W3MoS8 [P-6m2], +2.25% shear strain between [1-100] and [0001]; GGA-PBEsol; calculated band gap 0.8 eV; vs measured: Mo0.25W0.75S2 (alloy, P63/mmc): optical gap = 1.9 eV (1 layer, reflectance contrast at room temperature)
TeMoO6 [P4/mmm], using the WMoO6 cell parameters; GGA-PBEsol; mean distance to the nearest neighbour 1.895 Å; mean distance from the Te site to its 6 nearest neighbours 1.904 Å
GeSi2O6 [C2], ε_biax = +3% in the (001) plane; GGA-PBEsol; volume 14 Å³/atom
WMoS2Se2 [P-6m2], -1.5% biaxial strain in the (0001) plane; GW (G₀W₀@PBE) (remark: doubtful); calculated smallest direct gap 1.819 eV; vs measured: WMoS2Se2 (alloy, P63/mmc): optical gap = 1.74 eV (nanostructure, UV-Vis absorbance)